Simulation summary

According to AM05, RhNi₃ in I4/mmm has a magnetic moment per atom of 0.67 μB/atom.

According to TASK, YAlO3 in Pmc21 has a calculated Eg of 5.94 eV.

At the r²SCAN+SOC level, RbSiH₃ in P2₁/m shows a hole effective mass mh* harmonically averaged over directions of 1.078 m0.

According to LDA, α-As2Te3 in C2/m (-1.5% uniaxial strain along [001]) has an average volume per atom of 26.4 Å3/atom. In the lab, unstrained As2Te3 (C2/m) shows a volume of 28.25 Å³/atom (diffraction).

According to PBEsol, Cs2KLa3Te6 in C2/m has a mean high-frequency relative permittivity of 6.341 and an isotropically averaged refractive index n(λ → ∞) of 2.518.

According to r²SCAN, ordered Mg₀.₅Hg₀.₅S in R3̄m (+1% biaxial strain in the (0001) plane) has a unit-cell parameter a of 3.982 Å, a c-axis lattice parameter of 21.45 Å, a mass density of 4.888 g/cc, a ⟨dNN⟩ of 2.392 Å, a minimum first-shell coordination distance d_min of Mg of 2.622 Å and a distance from Mg to its farthest first-shell neighbor of 2.622 Å.

According to PBEsol, CuIn2 in P4/nmm (on the lattice of AuIn2) has a DOS within ~0.2 eV of EF of 0.416 states/eV per atom, a Drude ħω_p (rms average over x, y and z) of 7.837 eV, an ωp (basal plane) of 7.976 eV, a Drude ħω_p (c-axis component) of 7.552 eV, a directionally averaged resistivity–mean free path product of 9.595 10⁻¹⁶ Ω m² and an ab-plane ρ × λ of 9.367 10⁻¹⁶ Ω m².

At the r²SCAN level, Zr₄NiPd in I422 shows a mass density of 7.621 g/cc, a ⟨dNN⟩ of 2.758 Å, a unit-cell parameter a of 6.599 Å, a c-axis lattice parameter of 5.303 Å and an average nearest-neighbor distance at the 10-coordinate Pd site of 2.779 Å.

According to PBEsol, SrCO₃ in Imm2 has an average volume per atom of 13.5 Å3/atom. As measured, SrCO3 (Pnma) has a volume of 12.84 Å³/atom (diffraction).

According to r²SCAN, Cu₃VS₄ in P4̄3m has an average volume per atom of 17.7 Å3/atom. In the lab, it shows a volume of 19.59 Å³/atom (diffraction).

According to rVV10, BaZnAsI in R3̄m has a min. optical phonon freq. at Γ (imag. as negative) of 23.90 cm⁻¹.

According to DD-PBE0, YGa₄BN₆ in P3m1 has a calculated Eg of 2.82 eV.

According to HSE12s, Ti3Rh2NiGaAl2 in Amm2 has a DOS within ~0.2 eV of EF of 0.111 states/eV per atom.

According to HSE06, Cu₂SiS₃ in Cmc2₁ (-3% biaxial strain in the (001) plane) has a unit-cell parameter a of 10.68 Å, a length of lattice vector b of 6.232 Å, a c-axis lattice parameter of 6.169 Å, a mass density of 4.065 g/cc, a ⟨dNN⟩ of 2.153 Å and a minimum first-shell coordination distance d_min of Si of 2.073 Å. As measured, Cu2SiS3 (high-temperature form, Cmc21) has a = 3.684, c = 6.004 Å (298 K, on the paper's own axes). As measured, unstrained Cu2SiS3 (high-temperature form, Cmc21) has a density of 3.81 g/cm³.

According to r²SCAN, CaMgSi in F4̄3m has a unit-cell parameter a of 6.737 Å, a mass density of 2.008 g/cc and a ⟨dNN⟩ of 2.917 Å.

According to PBEsol, Hf2IrAl3 in R-3m has an ab-plane ρ × λ of 15.62 10⁻¹⁶ Ω m², a ρλ figure of merit for c-axis transport of 12.48 10⁻¹⁶ Ω m², a Poisson's ratio (Hill) of 0.245, a longitudinal acoustic velocity (polycrystalline average) of 5.265 km/s, a transverse elastic wave velocity in the polycrystal of 3.060 km/s and a Debye characteristic temperature from elastic data of 397.7 K.

At the r²SCAN level, MgB₂C₂ in I4/mcm shows an electron effective mass of 0.30 m0.

At the PBEsol level, BaSrI2Br2 in Pmn21 shows an εs of 10.6.

At the LC-ωPBE level, RbNa₂Bi in Fm3̄m shows a calculated direct gap Eg,dir of 4.037 eV.

According to OFR2, MgCdZnTe2Se in C2 has a calculated Eg of 1.49 eV.

At the HSE06 level, YScSn₂ in Pm shows an average volume per atom of 25.6 Å3/atom.

At the HSE06 level, Nb2Ni in I4/mcm shows a min. optical phonon freq. at Γ (imag. as negative) of -26.38 cm⁻¹.

At the LDA level, CdZnSi2SbP3 in P1 (at 8 GPa) (remark: without LO-TO splitting) shows a highest phonon wavenumber at q = 0 (without LO–TO splitting) of 536 cm⁻¹.

According to r²SCAN, CdAsP in P3m1 (remark: without LO-TO splitting) has a highest phonon wavenumber at q = 0 (without LO–TO splitting) of 285 cm⁻¹.

According to PBEsol, SrCuSF in P4/nmm (remark: without LO-TO splitting) has a highest phonon wavenumber at q = 0 (without LO–TO splitting) of 326 cm⁻¹.

At the PBEsol level, MgC₂ in P4₂/mnm (+1% biaxial strain in the (001) plane) shows a calculated direct gap Eg,dir of 2.767 eV.

According to mBEEF, KAlMo2O8 in P-3m1 has a calculated Eg of 4.36 eV.

According to HSE06, Li₂CdGeSe₂Te₂ in Fmm2 has a calculated direct gap Eg,dir of 1.427 eV.

According to PBEsol, Pd₃Pt in I4/mmm (on the lattice of Rh3Pt) has a DOS within ~0.2 eV of EF of 1.883 states/eV per atom, a mean Fermi speed of 2.910 10⁵ m/s, a Drude ħω_p (rms average over x, y and z) of 7.108 eV, an ωp (basal plane) of 7.329 eV, a Drude ħω_p (c-axis component) of 6.644 eV and a directionally averaged resistivity–mean free path product of 4.143 10⁻¹⁶ Ω m².

At the PBEsol level, BaRhSi2 in R-3m shows a calculated Eg of 0.00 eV.

According to r²SCAN+SOC, TiHf₂Nb₃C₃ in R3 has an E_form of -0.67 eV atom⁻¹.

At the PET-OMat-S (machine-learned potential) level, ordered Li₃As₀.₅P₀.₅ in P3̄m1 (2 + 2 superlattice) shows an E_form of -0.72 eV atom⁻¹.